Calculated properties

## Ga$_{4}$P$_{2}$AsSb [P3m1]
r2SCAN results
cell volume per atom: 22.9 Å3/atom

## Sc2GeSb2Te7 [P-3m1], +2% biaxial strain in the (0001) plane
SCAN+rVV10 results
computed minimum vertical band gap: 0.552 eV

## In4Se3S [R3m]
HSE06+D3(BJ) results
remark: without LO-TO splitting
highest Γ-point phonon frequency: 277 cm-1

## Ca$_{6}$Mg$_{2}$N [Fm$\bar{3}$m]
PET-OMAD-S (machine-learned potential) results
remark: without LO-TO splitting
highest Γ-point phonon frequency: 345 cm-1

## AlB$_{3}$P$_{4}$ [Cm]
PET-OMAD-S (machine-learned potential) results
G$_{VRH}$: 87.57 GPa
E$_{Hill}$: 214.3 GPa
maximum phonon frequency at Γ (simulation cell): 722.9 cm-1
energy relative to the composition-weighted average of BP and AlP in their P63mc forms: 227.4 meV per atom
VRH Poisson's ratio: 0.224
empirically predicted hardness H$_{V}$: 13.22 GPa

## Sn2S3Te [Pm]
r2SCAN+rVV10 results
remark: doubtful: it includes the strain energy of another functional's geometry
ΔH$_{f}$: -0.43 eV/atom

## BaSrLuBiO$_{6}$ [F$\bar{4}$3m]
OFR2 results
remark: doubtful: the cell and its end members may not have kept one structure
energy relative to the composition-weighted average of Ba$_{2}$LuBiO$_{6}$ and Sr$_{2}$LuBiO$_{6}$ in their Fm$\bar{3}$m forms: 1.967 meV per atom

## aluminum monoselenide [R$\bar{3}$m]
PBEsol+D3 results
lowest optical-branch frequency at the BZ center (negative for an imaginary mode): 62.57 cm-1

## half-Heusler HfCoBi
PET-OMat-S (machine-learned potential) results
bulk elastic modulus: 119 GPa

## Cu$_{4}$Zn$_{2}$Sn$_{2}$SeS$_{7}$ [Pm]
r2SCAN0 results
energy relative to the composition-weighted average of Cu$_{2}$ZnSnS$_{4}$ and Cu$_{2}$ZnSnSe$_{4}$ in their Pmn21 forms: 3.271 meV per atom

## Zn3Ga3Te2SeI3 [P31m], on the lattice of Hg3Ga3Te2SeI3
HSE06+D3 results
lowest optical-branch frequency at the BZ center (negative for an imaginary mode): 44.90 cm-1

## MgPb$_{2}$SnTe$_{4}$ [C2/m], P = 3 GPa
PBEsol results
lowest optical-branch frequency at the BZ center (negative for an imaginary mode): 48.03 cm-1

## InAl$_{5}$AsSb$_{5}$ [P3m1]
MS1 results
ΔH$_{f}$: -0.25 eV/atom

## Ga$_{3}$Al$_{2}$AsSb$_{4}$ [Imm2], -1.5% [010] uniaxial strain
PET-OMat-S (machine-learned potential) results
strain energy: 1.586 meV per atom
σ (uniaxial, tension positive): -1.190 GPa

## WMoSi$_{4}$ [P4/mmm]
r2SCAN results
room-temperature resistivity: 13.6 micro-ohm cm

## L12 Pd$_{3}$Sn [Pm$\bar{3}$m], (001) biaxial strain, ε$_{∥}$ = +3.6%, ε$_{⊥}$ = 0
r2SCAN results
strain energy: 41.55 meV per atom
average in-plane stress (tensile positive): 10.48 GPa

## CeScSi [I4/mmm], under biaxial strain of -3% in the (001) plane
HSE06 results
remark: doubtful
cell volume per atom: 23.8 Å3/atom
observed: unstrained CeScSi (I4/mmm): volume 24.26 Å³/atom (diffraction)

## GaIn$_{3}$As$_{2}$BiSb [Cm]
PBEsol0 results
cell volume per atom: 29.8 Å3/atom

## Na2H2ClF3 [Pm], +4.5% biaxial strain in the (001) plane
PBEsol results
remark: without LO-TO splitting
highest Γ-point phonon frequency: 2115 cm-1

## Cd3ZnSeTe3 [Cm]
MACE-MPA-0 (machine-learned potential) results
cell volume per atom: 33.2 Å3/atom

## CuNCO [Cmcm]
vdW-DF2 results
remark: doubtful: it relaxed to a cell whose proportions differ from the given one's by over 8%
computed band gap: 1.85 eV

## TlMgBiBr$_{6}$ [P312]
LAK results
average electron effective mass: 1.02 m0

## TePCl [P3m1]
HSE06+D3 results
computed band gap: 1.70 eV

## NbCu$_{3}$ [Pm$\bar{3}$m]
rVV10 results
lowest optical-branch frequency at the BZ center (negative for an imaginary mode): 89.94 cm-1

## SnCd$_{3}$SeTe$_{3}$ [R3m]
r2SCAN results
mass density: 5.561 g/cm³
mean distance to the closest neighbouring atom: 2.806 angstrom
a: 4.797 angstrom
c-axis lattice parameter: 41.25 angstrom
average distance from the Sn site to its 4 nearest neighbors: 2.820 angstrom

## RbCdPO$_{4}$ [I$\bar{4}$]
G0W0+BSE results
E$_{b}$ (lowest direct exciton): 1.254 eV
E$_{opt}$ (first bright exciton): 5.281 eV
refractive index n at 589 nm with electron-hole interaction: 1.558

## Co7In [Fm-3m]
PET-OMat-S (machine-learned potential) results
lowest optical-branch frequency at the BZ center (negative for an imaginary mode): 47.50 cm-1

## LiZrIrPb [F$\bar{4}$3m]
PBEsol results
cell volume per atom: 17.2 Å3/atom

## W$_{5}$MoSi$_{2}$ [P$\bar{4}$m2], at the lattice parameters of V$_{5}$MoSi$_{2}$
r2SCAN+SOC results
DOS within ~0.2 eV of E$_{F}$: 0.360 states/eV per atom

## GaAl$_{2}$PSb$_{2}$ [P3m1]
r2SCAN results
a: 4.209 angstrom
c-axis lattice parameter: 10.32 angstrom
mass density: 4.177 g/cm³
mean distance to the closest neighbouring atom: 2.517 angstrom
minimum first-shell coordination distance d$_{min}$ of Al: 2.361 angstrom
longest Al bond length in the first coordination shell: 2.661 angstrom

## ZrSn$_{2}$CuN [P4/mmm]
PBEsol results
computed band gap: 0.00 eV

## Zn$_{6}$TiO$_{8}$ [Fm$\bar{3}$m]
PBEsol results
remark: without LO-TO splitting
highest Γ-point phonon frequency: 611 cm-1